Formula, Symmetry, System, measured, Functional, Remark, Highest phonon wavenumber at q = 0 (without LO–TO splitting) [1/cm]
BeHg5Se4Te2, No. 156, -, -, GGA-PBEsol, without LO-TO splitting, 456
V2Pd8NiRu, No. 12, uniaxial strain ε = +2.4% along [010], -, GGA-PBEsol, without LO-TO splitting, 247
CaZnAsI, No. 166, -, -, r²SCAN+D3(BJ), without LO-TO splitting, 257
LuCoF6, No. 148, -, -, GGA-PBEsol, without LO-TO splitting, 606
Zr2Zn3Al, No. 25, -, -, r²SCAN, without LO-TO splitting, 352
GaBr, No. 12, -, -, PET-OMAD-S+D3(BJ) (machine-learned potential), without LO-TO splitting, 321
ScZrZn2, No. 225, -, -, MACE-MPA-0 (machine-learned potential), without LO-TO splitting, 208
Si-III, -, +0.5% (110) biaxial strain, unstrained Si (Fd-3m): highest zone-centre phonon = 520.9 cm⁻¹ (Raman), r²SCAN, without LO-TO splitting, 452
TiSiO4, No. 82, -, -, SevenNet-l3i5 (machine-learned potential), without LO-TO splitting, 1032
CuIn2BiSe2, No. 119, -, -, r²SCAN, without LO-TO splitting, 196
TiRhAs, No. 216, -, -, PET-OMAD-S+D3(BJ) (machine-learned potential), without LO-TO splitting, 260
BaPbF6, No. 148, strained +2.25% in shear between [1-100] and [0001], -, r²SCAN, without LO-TO splitting, 514